Simulation summary

| compound | symmetry | system | functional | remark | result | lab value |
|---|---|---|---|---|---|---|
| Nb3CN2 | C2/m | -0.75% biaxial strain in the (001) plane | PBE | - | mean atomic volume 11.0 Å³/atom | - |
| NaSb | P2_1/c | uniaxially strained by +1.5% along [100] | PBE | - | mean atomic volume 30.5 Å³/atom | unstrained NaSb (P21/c): volume 29.80 Å³/atom (diffraction) |
| SrTi2Mn2O9 | Pmmn | - | PBE+U | - | largest atomic spin magnetic moment 3.110 μ_B | - |
| Na3MnTlIn | C222_1 | - | PBE | - | magnetic moment per atom 0.00 Bohr magnetons per atom | - |
| PdFe | C2/m | - | EAM (force field) | - | lowest zone-centre optic mode frequency (negative when imaginary) 97.52 cm⁻¹ | - |
| GaSe | - | free-standing 2D crystal, in-plane εxx = εyy = +0.8% | PBEsol | - | electron affinity 3.93 eV | - |
| LiFe2BiO4 | P4/nmm | - | PBE+U | - | mean atomic volume 14.0 Å³/atom | - |
| ordered ZrIn1.5Al1.5 | P-4m2 | uniaxially strained by +3% along [001] | PBEsol | - | DOS within ~0.2 eV of EF 0.528 states/eV per atom | - |
| Bi2Se2Te | - | free-standing 2D crystal, in-plane εxx = εyy = +0.8% | LDA | - | lowest zone-centre optic mode frequency (negative when imaginary) 43.39 cm⁻¹ | - |
| ZrSiTe | - | sheet | PBEsol | - | calculated bandgap 0.00 eV | - |
| Cu2GaAlO4 | P-3m1 | - | WC | - | calculated bandgap 1.36 eV | CuAl0.5Ga0.5O2 (alloy, R-3m): band gap 2.84 eV (optical absorption) |
| 2H-SnS2 | P-3m1 | -1.2% uniaxial strain along [1-100] | PBE+D3(BJ) | - | ε(0) 15.1 | unstrained SnS2 (P-3m1): static permittivity 6.2 (along c, infrared reflectivity) |
| GaN | P63/mmc | - | vdW-DF2 | - | mean atomic volume 17.8 Å³/atom | GaN (P63mc): volume 11.52 Å³/atom (diffraction) |
| PbSiSe3 | R3m | (0001) in-plane biaxial strain of -1.6% | rev-vdW-DF2 | - | DOS within ~0.2 eV of EF 0.202 states/eV per atom; ΔE vs. the undeformed cell 4.472 meV per atom; avg. in-plane stress (+ = tension) -1.830 GPa | - |
| CaLaRu2O6 | Fm-3m | - | SevenNet-l3i5 (machine-learned potential) | - | lowest zone-centre optic mode frequency (negative when imaginary) -270.6 cm⁻¹ | - |
| δ-AuSn | P6_3/mmc | applied [0001]–[11-20] shear of +4.5% | PBEsol | - | calculated bandgap 0.00 eV | unstrained AuSn (B8_1, P63/mmc): band gap 0 eV (a metal, no gap) |
| ZrSi2O6 | C2 | - | HSE06@PBE | - | calculated lowest direct band-gap energy E_dir 7.227 eV | - |
| MgSnSb2 | R3m | - | r2SCAN | - | mass density 4.611 g cm⁻³; average nearest-neighbor distance 2.793 Å; a 4.637 Å; unit-cell edge length c 22.43 Å; average nearest-neighbor distance at the 4-coordinate Sb site 2.840 Å | - |
| Ta2Zr4CN5 | P3m1 | in the Ta2Mo4CN5 lattice | r2SCAN | - | DOS within ~0.4 eV of EF 0.408 states/eV per atom | - |
| AuAg | R-3m | - | r2SCAN | - | DOS within ~0.2 eV of EF 0.276 states/eV per atom; mean magnitude of the group velocity on the Fermi surface 13.78 10⁵ m/s | - |
| ordered Ge0.25Si0.75O2 | C2/m | - | GW (G0W0@PBE) | - | calculated lowest direct band-gap energy E_dir 6.754 eV | - |
| ordered Si0.125Ge0.875 | P-43m | - | Tersoff (force field) | - | mean atomic volume 22.3 Å³/atom | - |
| MnFe3Pt2Pd2 | Pmmm | +2.4% uniaxial strain along [100], other dimensions held | PBEsol | - | DOS within ~0.2 eV of EF 1.127 states/eV per atom; spin polarisation near the Fermi level -47.09 %; largest atomic spin magnetic moment 3.268 μ_B | - |
| 2H-Au | - | - | PBEsol+D3(BJ) | - | mean atomic volume 16.4 Å³/atom | volume 17.77 Å³/atom (diffraction) |
| ordered Al0.25In0.75N | Pm-3m | - | LDA | - | mean atomic volume 11.5 Å³/atom | - |
| BaSr2Cl6 | P-6 | - | PBEsol | - | effective mass of electrons 0.57 m₀ | - |
| Ca2ZrPbO6 | P4/mmm | - | SevenNet-l3i5 (machine-learned potential) | without LO-TO splitting | highest optical phonon frequency at Γ 733 cm⁻¹ | - |
| NiZnSn2 | P-3m1 | at 2.5 GPa | PBE | - | DOS within ~0.2 eV of EF 0.370 states/eV per atom; mean magnitude of the group velocity on the Fermi surface 9.123 10⁵ m/s | - |
| Pb2BiTaO6 | Pmm2 | - | PBE | - | calculated lowest direct band-gap energy E_dir 1.677 eV | - |
| Ga6Se5S | - | sheet | PBEsol | doubtful | electron affinity 3.74 eV | - |
| YNi2B2C | I4/mmm | - | MS2 | doubtful | DOS within ~0.2 eV of EF 0.498 states/eV per atom | - |
| M'-YTaO4 | P2/c | +3% equibiaxial strain in (100), other strain components zero | PBE | - | effective mass of electrons 1.99 m₀ | - |